Simulation summary

r2SCAN+U run on Ce2FeO5 (Pnma, no. 62) finished: mass density = 5.97 g/cm³, ΔE vs. competing phases = 53 meV/atom
r2SCAN+rVV10 run on Ba4TiP4 (P-43n) finished: volume = 32 Å^3/atom [observed: volume 31.70 Å³/atom (diffraction)]
DFT (PBEsol) run on UCo2 (Fd-3m, no. 227) finished: mass density = 14.94 g/cm³, ΔE vs. competing phases = 11 meV/atom, density of states at the Fermi energy = 1.29 per eV per atom [observed: density 13.83 g/cm³ (C15)]
DFT (r2SCAN) run on Ta5Ga3 (211) surface (I4/mcm, no. 140) finished: work function Φ = 4.5 eV
r2SCAN+U run on Fe7Ga(PO4)8 (P1), (10-2) surface finished: surface energy γ = 0.5 J/m²
DFT (r2SCAN) run on IrB (iridium monoboride) (P-6m2, no. 187), Al interstitial defect (remark: for that concentration alone, with the framework broken) finished: binding energy of an extra aluminum atom to the host lattice = -0.32 eV
DFT (r2SCAN) run on Lu(SeO3)F (P2_1/m, no. 11) finished: volume = 16 Å^3/atom
DFT (r2SCAN) run on Co2AlSi2 (P-3m1, no. 164), dilute limit of Ga doping finished: Ga solution enthalpy = 0.30 eV, dissolution energy of gallium at saturation = 0.30 eV, relaxation volume of the Ga solute = 0.5 Å³
HSEsol run on FeIn31O32 (I4mm) finished: volume = 18 Å^3/atom
DFT (r2SCAN) run on Nb8Os (I4/mmm, no. 139) finished: net magnetic moment μ = 0.0 Bohr magnetons per atom
r2SCAN+rVV10 run on Li2CdSn (Fm-3m, no. 225) finished: volume = 18 Å^3/atom
r2SCAN+rVV10 run on CuGeSbTe (R3m, no. 160) finished: ΔHf = 0.0 eV per atom
DFT (r2SCAN) run on MgTi5N6 (C2/m, no. 12), neutral vacancy on the N sublattice finished: change in total cell magnetization due to one vacancy = 0.00 Bohr magnetons
DFT (PBEsol) run on NdIr2 (Fd-3m, no. 227) finished: volume = 18 Å^3/atom [observed: volume 18.33 Å³/atom (diffraction)]
the study of a defect (r2SCAN, along one configuration coordinate) run on Cu2HgIn2S5 (Cm), Ir on Hg's site finished: full width at half height of the defect luminescence band at room temperature = 0.21 eV, defect Huang-Rhys factor S = 5.4
DFT (r2SCAN) run on GdTaRu2 (Fm-3m, no. 225) (remark: the magnetic order is undecided) finished: net magnetic moment μ = 1.7 Bohr magnetons per atom
DFT (r2SCAN) run on YGa (Cmcm) finished: net magnetic moment μ = 0.1 Bohr magnetons per atom
DFT (r2SCAN) run on MnTaO4 (P-1), neutral O vacancy, O-rich finished: E_f = 3.9 eV
DFT (r2SCAN) run on Sc2CO (R-3m, no. 166) finished: net magnetic moment μ = 0.0 Bohr magnetons per atom
DFT (r2SCAN) run on Li3YPt2 (01-12) surface (P-3m1, no. 164) finished: surface energy γ = 0.9 J/m²
DFT (r2SCAN) run on Zn4TeSe3 (R3m, no. 160) finished: rigidity modulus = 29 GPa, Young's modulus E = 74 GPa
DFT (r2SCAN) run on CaCu2SnSe4 (I-4, no. 82) finished: mass density = 4.83 g/cm³, ΔE vs. competing phases = 126 meV/atom, energy of cohesion = 3.63 eV per atom
DFT (r2SCAN) run on Ti2Mo (I4/mmm, no. 139) finished: mass density = 6.42 g/cm³, ΔE vs. competing phases = 47 meV/atom, energy of cohesion = 5.04 eV per atom, density of states at the Fermi energy = 1.22 per eV per atom
hybrid DFT (HSE06) run on NdVO3 (Pnma) (remark: 4f levels left out) finished: calculated energy gap = 2.8 eV